{"formula": "BeSiO3", "sg": "Aem2", "xc": "DD-RSH-CAM", "theoretical band gap [eV]": 10.45}
{"formula": "SrLaVO4", "sg": "I4mm", "xc": "r²SCAN+U", "theoretical band gap [eV]": 0.73}
{"formula": "CsNaMgO2", "sg": "C2/c", "xc": "hybrid DFT (HSE06)", "theoretical band gap [eV]": 4.68}
{"formula": "H2N3Nb4Os", "sg": "#194", "case": "nonmagnetic calculation", "xc": "DFT (r2SCAN)", "theoretical band gap [eV]": 0.00}
{"formula": "AsCl2Hg2", "sg": "#12", "xc": "hybrid DFT (HSE06)", "theoretical band gap [eV]": 2.26}
{"formula": "cesium nickel chloride", "sg": "#194", "xc": "hybrid DFT (HSE06)", "theoretical band gap [eV]": 4.53, "experiment": "optical gap 3.51 eV (powder, diffuse reflectance)"}
{"formula": "ZrNiAl-type LaPdSn", "xc": "DFT (PBE)", "theoretical band gap [eV]": 0.00}
{"formula": "Ti4Mn6NiSi", "sg": "P-3m1", "xc": "DFT (r2SCAN)", "theoretical band gap [eV]": 0.00}
{"formula": "BiMgO2Cl", "sg": "P21/m", "xc": "G0W0 with spin-orbit coupling", "theoretical band gap [eV]": 5.35}
{"formula": "BiMgO6PdRb", "sg": "#149", "xc": "hybrid DFT (HSE06)", "theoretical band gap [eV]": 3.60}
{"formula": "Cu2GaSiPS3", "sg": "Pmn21", "xc": "hybrid DFT (HSE06)", "theoretical band gap [eV]": 1.30}
{"formula": "monoclinic nickel tungstate", "xc": "DFT (r2SCAN)", "theoretical band gap [eV]": 2.17, "experiment": "band gap 3.0 eV (monoclinic wolframite, powder, 300 K, optical absorption)"}
{"formula": "B6KPSi", "sg": "#160", "xc": "hybrid DFT (HSE06)", "theoretical band gap [eV]": 3.70}
{"formula": "CrGeTi", "sg": "#189", "case": "nonmagnetic calculation", "xc": "DFT (PBE)", "theoretical band gap [eV]": 0.00}
{"formula": "Ba2LaRbTe4", "sg": "#11", "xc": "hybrid DFT (HSE06)", "theoretical band gap [eV]": 1.45}
{"formula": "AlCuLi2P2", "sg": "#115", "xc": "DFT (r2SCAN)", "theoretical band gap [eV]": 1.01}
{"formula": "Ga2Np", "sg": "#194", "xc": "DFT (r2SCAN)", "theoretical band gap [eV]": 0.00}
{"formula": "CdCl3Na", "sg": "#148", "xc": "r²SCAN+rVV10", "theoretical band gap [eV]": 4.47}
{"formula": "C3Ca2", "sg": "#14", "xc": "hybrid DFT (HSE06)", "theoretical band gap [eV]": 1.91}
{"formula": "CoKN", "sg": "#194", "xc": "DFT (r2SCAN)", "theoretical band gap [eV]": 1.28}
{"formula": "CsTlTiO4", "sg": "I-4", "xc": "DFT (PBE)", "theoretical band gap [eV]": 2.41}
{"formula": "AgCs2Sb", "sg": "#63", "xc": "DFT (r2SCAN)", "theoretical band gap [eV]": 1.45}
{"formula": "α-LiAlO2", "sg": "R-3m", "xc": "r²SCAN0", "theoretical band gap [eV]": 10.08}
{"formula": "Co2F6Rb", "sg": "#216", "xc": "hybrid DFT (HSE06)", "theoretical band gap [eV]": 2.18}